Calculated properties

Compound & Space group & System & Theory & Remark & Volume [Å³/atom] & experiment \\
\hline
SnSi4 & R-3m & +2.4% biaxial strain in the (10-10) plane & GFN1-xTB (tight binding) & - & 24.4 & - \\
CoRuSi4 & P4/mmm, #123 & P = 4 GPa & r²SCAN & - & 13.3 & - \\
In3GaAs4 & R3m & +2.4% uniaxial strain along [0001] & PBE & - & 28.6 & - \\
Ge2Si3Sn & P3m1, #156 & - & PBE & - & 24.0 & - \\
Na2TeO & P-6m2 & at 5 GPa & PBE & - & 18.6 & - \\
B20 ruthenium monosilicide & - & - & PBE & - & 13.3 & - \\
CoNiSe2 & P-3m1, #164 & ε_biax = +2% in the (0001) plane & PBE & - & 15.6 & - \\
Be (beryllium) & P63/mmc, #194 & P = 4 GPa & r²SCAN+rVV10 & - & 7.7 & Be (P63/mmc) at ambient pressure: volume 8.11 Å³/atom (diffraction) \\
NbNiAl2 & Fm-3m & - & LDA & - & 13.8 & - \\
ZnSnO3 (zinc metastannate) & Pnma, #62 & - & PBE & - & 11.5 & - \\
BrF6K2Te & Fm-3m, #225 & - & MACE-MPA-0 (machine-learned potential) & - & 23.1 & - \\
Au3CdPb & P3m1, #156 & - & PBEsol & - & 21.5 & - \\
AlBiLa2O6 & R-3, #148 & - & SevenNet-l3i5 (machine-learned potential) & - & 14.1 & - \\
wurtzite beryllium selenide & P63mc, #186 & - & PBEsol & - & 16.9 & - \\
RbAu (rubidium auride) & Pm-3m, #221 & - & PBE+D3(BJ) & - & 33.7 & volume 34.64 Å³/atom (diffraction) \\
2H-silicon carbide & P63mc, #186 & [11-20] axis strained uniaxially by -0.5% & GFN1-xTB (tight binding) & - & 11.3 & unstrained SiC (P63mc): volume 10.34 Å³/atom (diffraction) \\
In2Ga2SSe3 & P3m1 & - & PET-MAD-S 1.6+D3(BJ) (machine-learned potential) & - & 25.9 & - \\
O9Pb2SnZr3 & P-3m1, #164 & - & PBEsol & - & 14.3 & - \\
LaPd3Se4 & Pm-3n & - & PET-MAD-S 1.6 (machine-learned potential) & - & 22.0 & - \\
Ag2Al3 & P-3m1, #164 & - & EAM (force field) & - & 19.3 & - \\
SnF2 (stannous fluoride) & P42/mnm, #136 & - & PBEsol & doubtful & 18.9 & SnF2 (P212121): volume 18.11 Å³/atom (diffraction) \\
MnCo7 & P4/mmm & +4.5% uniaxial strain along [100] & PBEsol & - & 10.5 & - \\
Al5As2NP2 & R3m, #160 & - & PET-OMAD-S (machine-learned potential) & - & 19.2 & - \\
CMoN2Ti2 & P3m1, #156 & - & MS2 & - & 9.8 & - \\
Au2CuAl & I-4m2 & - & PBE & - & 15.8 & - \\
ilmenite-type magnesium metasilicate & - & P = 2.5 GPa & PBEsol & - & 8.7 & MgSiO3 (R-3) at ambient pressure: volume 8.75 Å³/atom (diffraction) \\
AgAu2CuSn4 & P2/m, #10 & - & PBE & - & 22.6 & - \\
BiGeMgP & R3m, #160 & P = 8 GPa & PET-MAD-S 1.6 (machine-learned potential) & - & 22.6 & - \\
cubic double perovskite Ba2BiO6Ta & - & - & AM05 & - & 15.9 & - \\
SnSTe & P21/m & - & PBE+D3(BJ) & - & 26.5 & - \\
μ-Nb7Ni6 & - & ε_biax = +2% in the (0001) plane & CHGNet 0.3.0 (machine-learned potential) & - & 14.9 & - \\
ScZn2 & P6/mmm, #191 & P = 3 GPa & SevenNet-0 (machine-learned potential) & - & 17.0 & - \\